Simulation summary

According to HSE06, HfNb2C3 (hafnium niobium carbide) (P-3m1) has a volume of 13.5 Å³ per atom. According to r2SCAN, Ag3CuAl2 intermetallic (Pm) has a volume of 15.5 Å³ per atom. According to PBEsol, CdAl2SeTe3 (P1) has a volume of 30.1 Å³ per atom. At the HISS level, Cs3Bi3Te2SSe3 (Cm) shows a volume of 35.8 Å³ per atom. According to r2SCAN, Ba2SrSO6 (Fm-3m) (under 3 GPa) has a volume of 13.4 Å³ per atom. When InAs (F-43m) is measured, the volume is 27.79 Å³/atom (diffraction). At the HSE06 level, NaCl-type indium arsenide shows a volume of 22.9 Å³ per atom. At the LDA level, Ru2O3 (ruthenium(III) oxide) (C2/c) shows a volume of 10.1 Å³ per atom. At the optB88-vdW level, CsZnAs (cesium zinc arsenide) (P4/nmm) shows a volume of 28.7 Å³ per atom. Measurements on AgAlSe2 (I-42d) find a volume of 23.83 Å³/atom (diffraction). According to PBEsol, AgAlSe2 (silver aluminum selenide) (P3m1) has a volume of 20.9 Å³ per atom. Experiment gives unstrained TaSe2 (P63/mmc) a volume of 21.75 Å³/atom (diffraction). According to HSE06+D3(BJ), 1T-tantalum diselenide (+0.8% axial strain in the [11-20] direction) has a volume of 20.3 Å³ per atom. According to r2SCAN, TlGaF4 (thallium gallium fluoride) (P4/mmm) (remark: doubtful: two programs disagree under PBEsol) has a volume of 15.3 Å³ per atom. At the PBEsol level, AlIn5P6 (P-31m) shows a volume of 19.9 Å³ per atom. At the HISS level, TaW3Ni2 intermetallic (Fmm2) shows a volume of 14.1 Å³ per atom. At the HSE06 level, TaMnIr2 (P4/mmm) (remark: doubtful: it relaxed to a cell whose proportions differ from the given one's by over 8%) shows a volume of 15.1 Å³ per atom. As measured, ZnTe (F-43m) has a volume of 28.08 Å³/atom (diffraction). At the r2SCAN level, ZnTe (zinc telluride) (F-43m) shows a volume of 28.5 Å³ per atom. At the r2SCAN-L level, CaAu intermetallic (Cmcm) shows a volume of 25.4 Å³ per atom. According to PET-MAD-S 1.6 (machine-learned potential), CsKAuCl (cesium potassium gold chloride) (R3m) has a volume of 38.8 Å³ per atom. According to SevenNet-l3i5 (machine-learned potential), AuBiAs (P3m1) has a volume of 24.6 Å³ per atom. According to SevenNet-0 (machine-learned potential), MgCd2ZnSO3 (Pm) (-0.8% axial strain in the [010] direction) has a volume of 16.4 Å³ per atom. At the r2SCAN+rVV10 level, GeNb3C3Sn (Pmm2) (+0.5% biaxial strain in the (001) plane) shows a volume of 16.8 Å³ per atom. At the HSE06 level, CuHg2ScSe4 (copper mercury scandium selenide) (I-4) shows a volume of 26.9 Å³ per atom. At the PBEsol level, MgLu3O (magnesium lutetium oxide) (Pm-3m) ((111)-plane biaxial strain: +2%) shows a volume of 20.7 Å³ per atom. According to PBEsol, Na2TlNbO4 (I-42m) (-1% biaxial strain in the (001) plane) has a volume of 16.3 Å³ per atom. According to r2SCAN+D3(BJ)-ATM, Al4ZrTiO10 (aluminum zirconium titanium oxide) (Amm2) has a volume of 10.6 Å³ per atom. At the PET-MAD-S 1.6 (machine-learned potential) level, BaMgAsF (P4/nmm) shows a volume of 23.1 Å³ per atom. According to r2SCAN, InGa3BBi5 (R3m) has a volume of 31.1 Å³ per atom. According to r2SCAN, Be2SnPbSb4 (beryllium tin lead antimonide) (I-4) has a volume of 28.7 Å³ per atom. According to optPBE-vdW, Ni3CuAl4 intermetallic (P4/mmm) has a volume of 12.5 Å³ per atom. According to PBEsol, Rb3P (P63/mmc) has a volume of 39.2 Å³ per atom. As measured, ScAlO3 (Pnma) has a volume of 9.30 Å³/atom (283 K, diffraction). According to PBEsol, ScAlO3 (R3c) has a volume of 9.7 Å³ per atom. According to PBEsol, Ir2Si (Fm-3m) has a volume of 14.6 Å³ per atom. At the HSE06 level, SnNi3Ge2 (tin nickel germanide) (P6/mmm) shows a volume of 14.7 Å³ per atom.